How well do first-principles methods describe Fe3N (P6322)?

### Lattice constant a
| source | value | notes |
|---|---|---|
| DFT (r2SCAN) | 4.676 Å | calculated |
| DFT (PBE) | 4.656 Å | calculated |
| DFT (PBEsol) | 4.578 Å | calculated |
| expt. | 2.7 Å | hexagonal, hcp iron subcell |
| expt. | 4.677 Å | ε |
| expt. | 4.693 Å | ε |
| expt. | 4.716 Å | diffraction |

### Net moment
| source | value | notes |
|---|---|---|
| hybrid DFT (HSE06) | 2.417 μB/atom | calculated |
| DFT (PBE) | 1.543 μB/atom | calculated |
| v2-sregTM | 1.617 μB/atom | calculated |
| OFR2 | 1.535 μB/atom | calculated |
| SCAN | 1.705 μB/atom | calculated |
| HSE12s | 2.447 μB/atom | calculated |
| optB88-vdW | 1.402 μB/atom | calculated |
| DFT (LDA) | 1.484 μB/atom | calculated |
| mBEEF | 1.705 μB/atom | calculated |
| r2SCAN+rVV10 | 1.768 μB/atom | calculated |
| DFT (r2SCAN) | 1.802 μB/atom | calculated |
| MS1 | 1.647 μB/atom | calculated |
| HSE12 | 2.389 μB/atom | calculated |
| DFT (PBEsol) | 1.446 μB/atom | calculated |
| expt. | 1.49 μB | saturation moment per atom, ε, 298 K |

### Volume
| source | value | notes |
|---|---|---|
| DFT (LDA) | 9.258 Å³/atom | calculated |
| rMS-RPBEl | 10.08 Å³/atom | calculated |
| SevenNet-l3i5 (machine-learned potential) | 10.14 Å³/atom | calculated |
| r2SCAN+rVV10 | 10.05 Å³/atom | calculated |
| optB86b-vdW | 9.874 Å³/atom | calculated |
| DFT (PBEsol) | 9.668 Å³/atom | calculated |
| DFT (r2SCAN) | 10.17 Å³/atom | calculated |
| SevenNet-0 (machine-learned potential) | 10.13 Å³/atom | calculated |
| MACE-MPA-0 (machine-learned potential) | 10.23 Å³/atom | calculated |
| DFT (PBE) | 10.22 Å³/atom | calculated |
| PET-OMat-S (machine-learned potential) | 10.1 Å³/atom | calculated |
| expt. | 10.58 Å³/atom | diffraction |

### Lattice constant c
| source | value | notes |
|---|---|---|
| DFT (PBEsol) | 4.263 Å | calculated |
| DFT (PBE) | 4.314 Å | calculated |
| DFT (r2SCAN) | 4.292 Å | calculated |
| expt. | 4.371 Å | hexagonal |
| expt. | 4.394 Å | diffraction |

### Density
| source | value | notes |
|---|---|---|
| DFT (PBE) | 7.48 g/cm³ | calculated |
| DFT (PBEsol) | 7.79 g/cm³ | calculated |
| DFT (r2SCAN) | 7.413 g/cm³ | calculated |
| expt. | 7.36 g/cm³ | - |
| expt. | 7.353 g/cm³ | X-ray density |